Simulation summary

crystal & symmetry & case & functional & remark & result & experiment \\
\hline
TlHg$_{2}$LiTe$_{4}$ & I$\bar{4}$2m & - & GGA-PBEsol & - & minimum optical phonon frequency ω$_{min}$ at the Γ point (imaginary modes negative) 24.02 cm^-1 & - \\
SmMn$_{2}$Ge$_{2}$ & I4/mmm, #139 & - & GGA-PBEsol & - & magnetic moment per atom 1.92 Bohr magnetons per atom & saturation moment per atom 0.82 μB (ThCr2Si2-type body-centred tetragonal, single crystal, SQUID magnetometry) \\
AuCl$_{3}$ & P2$_{1}$/c & at 0.5 GPa & evGW0@r2SCAN & - & computed band gap 3.41 eV & - \\
InGeP & P6$_{3}$mc & -3% biaxial strain in the (11-20) plane & PET-OMAD-S (machine-learned potential) & - & mean atomic volume 20.6 Å³/atom & - \\
ScNaS$_{2}$ & R$\bar{3}$m & +3% uniaxial strain along [11-20], other dimensions held & GGA-PBEsol & - & computed band gap 1.59 eV & - \\
Ca2CuInO3S & P4/nmm & - & r2SCAN meta-GGA & - & mean atomic volume 15.2 Å³/atom & - \\
Fe$_{3}$Pt$_{2}$Mn$_{3}$ & R$\bar{3}$m & - & GGA-PBEsol & not the ground state & magnetic moment per atom 1.97 Bohr magnetons per atom & - \\
GaInS$_{3}$ & P6$_{1}$ & -2% biaxial strain in the (0001) plane & HSE06 hybrid DFT & - & computed band gap 3.27 eV & unstrained GaInS3 (P61): band gap 2.73 eV (imaging spectroscopic ellipsometry) \\